Calculated properties

According to revTPSS, CaY2Au3 in P4/mmm has a D(E) averaged from about 0.4 eV below to about 0.4 eV above E_F of 0.632 states/eV per atom.
At the rev-vdW-DF2 level, 2H-SnS2 (+2.4% [11-20] uniaxial strain, lateral dimensions fixed) (remark: without LO-TO splitting) shows a highest Γ-point phonon frequency of 321 1/cm. As measured, unstrained SnS2 (P-3m1) has a highest zone-centre phonon of 339 cm⁻¹ (single crystal, room-temperature far-infrared reflectivity).
At the PBEsol level, Cs2SrCaCl6 in Fm-3m shows a volume of 33.0 Å³ per atom.
According to r2SCAN+D3(BJ)-ATM, WSr3O6 in C2/m has a hole conductivity effective mass (directional harmonic mean) of 2.541 m0.
At the WC level, PbTi2Zr2Sb in I4mm (remark: doubtful: it includes the strain energy of another functional's geometry) shows a formation energy of -0.46 eV per atom.
At the PBEsol+DMFT level, MnSi2 in P6_422 shows a maximum long-time d-shell magnetic moment in the paramagnetic phase of 0.648 Bohr magnetons, a maximum equal-time d-shell moment of 1.921 Bohr magnetons and a mass enhancement m*/m of 1.780.
According to TM, Sc5GaN6 in Cm (remark: doubtful) has a hole conductivity effective mass (directional harmonic mean) of 2.826 m0.
According to HSE06, ZrSc2ZnN4 in I-4 has a length of lattice vector a of 4.841 Å, a c-axis length of 9.612 Å, a crystallographic density D_x of 4.460 g/cc and an average nearest-neighbor distance of 2.079 Å.
According to MVS, Al3N2As in I-4m2 (in the Al3N2P lattice) has a D(E) averaged from about 0.2 eV below to about 0.2 eV above E_F of 0.037 states/eV per atom.
At the PBEsol level, GaCo2Sc3 in P4/mmm (ε_[001] = -1.2%, uniaxial) shows a volume of 15.8 Å³ per atom.
According to MACE-MPA-0 (machine-learned potential), LiFeZr2O6 in R3 has a highest Gamma-point phonon wavenumber of the calculated cell of 656.0 1/cm.
According to PBEsol, W5MnSi2 in P-4m2 has an incompressibility of 291 GPa.
At the PBEsol level, AlGaBaSe4 in P4/nbm (+0.75% isotropic strain within the (001) plane) shows an energy relative to the unstrained structure of 0.377 meV/atom and a mean in-plane stress (negative in compression) of 0.436 GPa.
According to HSE06, AlZn2LiSe4 in I-42m has a crystallographic density D_x of 4.325 g/cc, an average nearest-neighbor distance of 2.431 Å, a length of lattice vector a of 5.758 Å, a c-axis length of 11.13 Å and an average nearest-neighbor distance at the 4-coordinate Al site of 2.395 Å.
At the r²SCAN level, GaNi2Co in P4/mmm shows a net magnetization of 0.55 Bohr magnetons per atom.
At the AM05 level, NiCu2Y6Mg3 in Cmmm (remark: doubtful: it includes the strain energy of another functional's geometry) shows a formation energy of -0.16 eV per atom.
At the rVV10 level, TiNbS3Te in P3m1 (remark: without LO-TO splitting) shows a highest Γ-point phonon frequency of 377 1/cm.
According to HSE03, SnInMg6 in P4/mmm has a calculated bandgap of 0.00 eV.
According to r²SCAN, Ni3Sr in R-3m has a lowest zone-center optical phonon frequency (negative if imaginary) of 64.43 1/cm.
According to PBEsol, Pt4YMg in F-43m has a volume of 17.6 Å³ per atom.
At the PET-OMAD-S (machine-learned potential) level, MoNb4 in I4/m (+1% isotropic strain within the (001) plane) shows a lowest zone-center optical phonon frequency (negative if imaginary) of 136.1 1/cm.
At the PBEsol+DMFT level, baddeleyite-type NbNO in P2_1/c shows a maximum long-time d-shell magnetic moment in the paramagnetic phase of 0.000 Bohr magnetons and a maximum equal-time d-shell moment of 1.408 Bohr magnetons.
At the r²SCAN level, AgSbS in C2/m (3 GPa) shows a volume of 22.6 Å³ per atom.
According to PBEsol+SOC, Cr2Sr2OSe2F2 in I4/mmm (12 GPa) has a D(E) averaged from about 0.2 eV below to about 0.2 eV above E_F of 0.440 states/eV per atom, a max. atomic spin moment m_s of 3.172 Bohr magnetons and a maximum absolute site-resolved orbital moment m_orb of 0.018 Bohr magnetons.